DFT results

According to PBE0, CsFeS2 (Immm, No. 71) has a net magnetic moment μ of 0.0 μB per atom.
At the PBE level, PbCdS2 (I4/mcm, No. 140) (at a pressure of 3 GPa) (remark: doubtful: the gap is so narrow that the bands may be crossed or inverted) shows a calculated band gap of 0.1 eV.
According to PBE, thortveitite-type Cd2As2O7 (+1.5% equibiaxial strain in (001)) (remark: doubtful: the differences between the cells may be largely numerical noise or rounding) has an electron band mass of 0.26 m0.
According to SevenNet-l3i5 (machine-learned potential), cubic SrNbO3 (in the BaNbO3 lattice) has a speed of sound (longitudinal, polycrystalline) of 6.608 km s⁻¹, a transverse wave speed cT in a polycrystalline solid of 3.453 km s⁻¹ and an elastic-constant Debye temperature TD of 473.4 K.
At the PBEsol level, D022 VPd3 (I4/mmm, No. 139) (-1.2% equibiaxial strain in (001)) shows a calculated band gap of 0.0 eV.
According to r2SCAN, polar orthorhombic HfO2 (Pca21, No. 29) (remark: doubtful: it includes the strain energy of another functional's geometry) has a formation energy per atom of -3.8 eV atom⁻¹. In the lab, HfO2 (monoclinic, P21/c) shows a formation enthalpy of -1144.7 kJ/mol (298 K).
At the HSE06@PBE level, ordered AlAs0.5Sb0.5 (P3m1, No. 156) (under biaxial strain of -3% in the (0001) plane, other dimensions fixed) shows a calculated smallest direct gap of 1.282 eV.
According to r2SCAN, CaHfSb2S2 (P4mm, No. 99) has a density of 6.271 g/cm^3, a mean NN distance of 2.692 angstrom, a lattice parameter a of 4.025 angstrom, a lattice constant c of 8.601 angstrom and a ⟨d⟩ from the Ca site to its 5 NNs of 2.880 angstrom.
According to GFN1-xTB (tight binding), InGa2N3 (I-4m2, No. 119) (remark: without LO-TO splitting) has an ω_max(Γ) of 471 1/cm.
At the PBE+D3(BJ) level, Pd3P2S8 (P-3m1, No. 164) shows a V/N of 22 A^3/atom. As measured, it has a volume of 22.54 Å³/atom (diffraction).
According to LDA, Pb2Cd4Se3Te3 (P3m1) has a formation energy per atom of -0.2 eV atom⁻¹.
According to r2SCAN, Si2GeO6 (C222, No. 21) has a lattice parameter a of 5.119 angstrom, a b of 9.025 angstrom, a lattice constant c of 5.658 angstrom, a density of 2.856 g/cm^3, a mean NN distance of 1.623 angstrom and a minimum distance from Ge to its nearest neighbors of 1.727 angstrom.
At the GW (G0W0 from PBE) level, RbYS2 (R-3m, No. 166) (under biaxial strain of +2% in the (11-20) plane, other dimensions fixed) shows a calculated smallest direct gap of 4.365 eV.
At the PBEsol level, CuVAsO6 (Cc, No. 9) shows a density of 4.092 g/cm^3, a mean NN distance of 1.722 angstrom, a lattice parameter a of 9.998 angstrom, a b of 8.937 angstrom, a lattice constant c of 5.505 angstrom and a β angle of the conventional unit cell of 109.6 °.
At the SCC-DFTB (tight binding) level, Si (Ia-3) shows a V/N of 19 A^3/atom. In experiments on Si (Ia-3), the volume is 18.26 Å³/atom (diffraction).
At the PBE level, YAl3N4 (P3m1, No. 156) (in the InAl3N4 lattice) shows a calculated band gap of 2.4 eV.
According to PET-OMat-S (machine-learned potential), Hf2N2S (P63/mmc, No. 194) (-4.5% equibiaxial strain in (0001)) has an energy relative to the unstrained structure of 77.58 meV atom⁻¹ and a direction-averaged in-plane stress σip (positive for tension) of -20.22 GPa.
According to LDA, IrNiSi4 (P4/mmm) has a formation energy per atom of -0.5 eV atom⁻¹.
According to PBEsol, a 2D form of ordered In0.5Ga0.5S (in the InGaSe2 lattice) (remark: doubtful) has an EA of 4.9 eV.
According to PBE+D3, GeSe2 (Ibam) has a V/N of 30 A^3/atom.
According to HSE06@PBE, a 2D form of ordered W0.5Mo0.5S2 (uniaxial strain εyy = +0.75%, y in-plane and ⊥ shortest lattice vector) has a calculated smallest direct gap of 2.368 eV.
At the PBE level, Ti3C2 MXene (P63/mmc, No. 194) (remark: doubtful) shows an electronic DOS in a window of about ±0.2 eV centered on the Fermi energy of 0.284 states/eV per atom.
At the PET-OMAD-S (machine-learned potential) level, CsCu2Br3 (Cmcm, No. 63) (uniaxial strain ε = +1% along [010]) shows an energy relative to the unstrained structure of 0.071 meV atom⁻¹ and a stress along the uniaxial loading direction (positive for tension) of 0.080 GPa.
At the HSE06@PBE level, Ca2F3Cl (R3m) shows a calculated band gap of 7.3 eV.
According to PBE+D3(BJ), LuBiAl2O6 (Fm-3m, No. 225) (at a pressure of 3 GPa) has a V/N of 10 A^3/atom.
According to MACE-MPA-0+D3(BJ) (machine-learned potential), In2CrO6 (P-31m, No. 162) has a V/N of 12 A^3/atom.
At the EAM (force field) level, TiTaMoAl (F-43m) shows a lowest optical phonon frequency at Γ (imaginary shown as negative) of 135.4 1/cm.
At the WC level, SrInVO4 (I4mm, No. 107) (remark: doubtful: the cells may be in different spin or electronic states, so their differences needn't come from the stated change) shows an electronic DOS in a window of about ±0.2 eV centered on the Fermi energy of 0.222 states/eV per atom.
According to PBEsol, CdZnSiTe4 (C2) has a lattice parameter a of 8.877 angstrom, a b of 11.12 angstrom, a lattice constant c of 6.279 angstrom, a density of 5.428 g/cm^3 and a mean NN distance of 2.585 angstrom.
According to PBEsol, Co4NiAl5 (P4/m, No. 83) has an electronic DOS in a window of about ±0.2 eV centered on the Fermi energy of 0.607 states/eV per atom and a maximum local spin moment of 0.000 Bohr magnetons.
According to r2SCAN, LaNiBN (P4/nmm) (+0.8% biaxial strain in the (110) plane) has a V/N of 13 A^3/atom. Experiment gives unstrained LaNiBN (P4/nmm) a volume of 13.29 Å³/atom (diffraction).
At the rSCAN level, B1 RbI (at a pressure of 3 GPa) shows an electron band mass of 0.31 m0. Measurements on RbI (Fm-3m) at ambient pressure find an electron mass of 0.72 m_e (polaron mass, low temperature, cyclotron resonance).